First-principles data

LDA predicts that the Ca6PdAu5(010) surface (No. 65) (22.6-Å-thick slab) has a density of states within about 0.2 eV of the Fermi level of 0.657 states/eV per atom. HSE06 gives Al substituting for W in NiWO4 (P2/c) (25% Al) (remark: not the ground state; doubtful: the cell isn't fully relaxed) a calculated widest gap near the Fermi level of 1.464 eV, a calculated gap between filled and empty levels of 1.464 eV, a net spin moment of the cell of 5 μB and a largest spin moment on one atom of 1.735 μB. When undoped NiWO4 (wolframite, P2/c) is measured, the band gap is 2.97 eV. HISS gives the Fr4OCl2(100) surface (No. 139) (11.6-Å-thick slab) an electron affinity of 1.10 eV. LDA gives a Ba_i (q = 0) center in BaIrRhB2 (No. 119) (25-atom supercell, referenced to the pure elements) (remark: doubtful: it includes the strain energy of another functional's geometry) a defect formation energy of 2.90 eV. PBEsol predicts that the (11-20) surface of Mg2SeTe (R-3m) (12.1 Å film) has an electron affinity of 3.96 eV. r2SCAN gives an Al_Ga center (site 1 of 2) in monoclinic digallium trisulfide (No. 9) (1 in every 16 substituted) a substitution energy of -1.06 eV. HSE12 gives the Fr2PoCl4Br2(100) surface (No. 139) (7.7-Å-thick slab) an ionization energy of 7.59 eV. HSE06 gives Y2Cr3FeCo2C2 (No. 69) (remark: not the ground state; doubtful: the cell isn't fully relaxed) a calculated band gap of 0.00 eV. r2SCAN predicts that Co4Pt6Ni2Cu3Au (P1) (remark: doubtful: it includes the strain energy of another functional's geometry) has an energy of mixing from Co2Pt3NiCu2 and Co2Pt3NiAu2 in the C2/m structure of 1.962 meV/atom. r2SCAN+SOC predicts that the (11-20) surface of PtPd2Au (R-3m) (11.1 Å film) has a density of states within about 0.2 eV of the Fermi level of 1.306 states/eV per atom. PBEsol+D3 predicts that the NaBa2O6I(110) surface (No. 225) (5.9-Å-thick slab) has an ionization energy of 5.03 eV. PET-OMAD-S (machine-learned potential) gives a neutral Rh vacancy in Mg4Rh2Ag3 (P-3m1) (36-atom cell, from the pure elements) a defect formation energy of 0.85 eV. LDA predicts that AgPS (No. 62) has a calculated band gap of 0.00 eV. GAM gives a V_K (q = 0) center in KZnSb (No. 187) (24-atom supercell, referenced to the pure elements) (remark: doubtful) a defect formation energy of 1.39 eV. r2SCAN predicts that Sc2FeIr5B2 (No. 127) has a lattice constant a of 9.352 Å and a lattice constant c of 3.038 Å. When it is measured, a = 9.373, c = 3.028 Å (diffraction). r2SCAN predicts that a Pt_Ag center in metallic silver (Ag) (12.5% Pt doping) has a density of states within about 0.4 eV of the Fermi level of 0.245 states/eV per atom. PBEsol predicts that ScMnFe2C (No. 123) has an orbital moment of the most magnetic element of 0.041 μB. r2SCAN+rVV10 predicts that BaSrCo4O6 (No. 12) has a largest spin moment on one atom of 0.919 μB. HSE06 gives the (010) surface of K2N2Cl (C2/m) (6.3 Å film) a density of states within about 0.2 eV of the Fermi level of 0.350 states/eV per atom. PBEsol gives CrPd3Au (No. 15) (remark: not the ground state) a lattice constant a of 4.761 Å, a lattice constant b of 13.83 Å, a lattice constant c of 4.753 Å, a density of 12.72 g/cm³, a mean distance to the nearest neighbour of 2.732 Å and a β of the conventional cell of 108.5 °. HSE06 predicts that Nb3W6Ta2Mo (No. 71) has a volume of 16.5 Å³/atom. rVV10 gives a 2D form of Hf2Ti2SnS10 (No. 12) (2-layer-thick film) a hole mass (harmonic mean over directions) of 0.330 m_e. HISS+SOC gives Tl2ZrBr6 (No. 148) a calculated band gap of 3.94 eV. LC-ωPBE predicts that a Hf_Zr center in half-Heusler ZrPdGe (No. 216) (1 in every 8 substituted) has a calculated widest gap near the Fermi level of 4.495 eV and a calculated gap between filled and empty levels of 4.495 eV.